DFT results

Formula  Symmetry  System  Functional  Calculated direct gap E<sub>g</sub>,dir [eV]  lab value
SnPtS4  -  sheet, +2% biaxial strain in its plane  HSE06@PBE  2.530  -
CdBrI  -  two-dimensional structure, in-plane strain: +1.6%, biaxial  GGA-PBE  2.554  -
LaSi<sub>2</sub>TaO<sub>8</sub>  I-4m2  -  GW (G₀W₀@PBEsol)  5.064  -
m-HfO<sub>2</sub>  -  shear strain of +1.8% between the [100] and [010] directions  GGA-PBE  4.101  unstrained HfO2 (monoclinic, P21/c): smallest direct gap = 5.61 eV (powder, 300 K, diffuse reflectance)
CsInHf<sub>2</sub>O<sub>6</sub>  P4/mmm  pressure: 6 GPa  HSE06@PBE  1.821  -
ordered W<sub>0.75</sub>Mo<sub>0.25</sub>O<sub>3</sub>  P4  -  HSE  1.842  -
PtBrCl  Cc  -  LDA (VWN)  1.148  -
ordered Mg<sub>0.75</sub>Cd<sub>0.25</sub>F<sub>2</sub>  Pmmm  lattice fixed to that of Mg<sub>3</sub>ZnF<sub>8</sub>  GGA-PBEsol  5.330  -
Cs2PtCl4  No. 123  -  GW (G₀W₀@PBE)  4.673  -
C  Ia-3  -  SCC-DFTB (tight binding)  4.232  C (Fd-3m): smallest direct gap = 7.06 eV (extrapolated to 0 K, by spectroscopic ellipsometry, on type IIa diamond, or 7.14 eV by another analysis of the spectra)
WMoSe<sub>3</sub>Te  P3m1  pressure: 1.5 GPa  HSE06@PBE  1.853  -
cristobalite-type GeO<sub>2</sub>  P4<sub>1</sub>2<sub>1</sub>2  biaxial ε<sub>∥</sub> = -0.8%, (001) plane  HSE  4.962  unstrained GeO2 (rutile, P42/mnm): band gap = 4.68 eV
ZrPtS<sub>4</sub>  P3m1  -  LDA (VWN)  1.064  -
SiO2  P6222  -0.75% uniaxial strain along [1-100]  GGA-PBEsol  5.705  unstrained SiO2 (P42/mnm): optical gap = 8.75 eV (single crystal, 290 K, optical absorption threshold)
TiO<sub>2</sub>-II  -  uniaxial [001] strain of -0.5%  WC  2.726  unstrained TiO2 (anatase, I41/amd): smallest direct gap = 3.5 eV
MoS<sub>2</sub>  -  two-dimensional structure  WC+SOC  1.584  -
Pb4SnSe5  I4/mmm  +0.8% uniaxial strain along [001]  GGA-PBE  0.155  -
Sr<sub>2</sub>HfZrO<sub>6</sub>  P4/mmm  -  HSE  5.330  -
ZrGeO4  P-4m2  -  GGA-PBE  1.037  -
MgZn2HgSe4  Pmm2  -1% biaxial strain in the (001) plane  WC  0.556  -
In8P3As5  Pm  -1% biaxial strain in the (001) plane  HSE  0.759  -
wurtzite MgTe  -  biaxial ε<sub>∥</sub> = -1.2%, (0001) plane  PBE0@PBE  3.984  unstrained MgTe (β, wurtzite, P63mc): band gap = 3.49 eV (direct)
ordered Hf<sub>0.5</sub>Zr<sub>0.5</sub>O<sub>2</sub>  P-4m2  biaxial ε<sub>∥</sub> = -1.6%, (001) plane  HSE06@PBE  6.474  -
zinc-blende ZnSe  F-43m  -  B3LYP  2.533  band gap = 2.7 eV (zincblende, 298 K)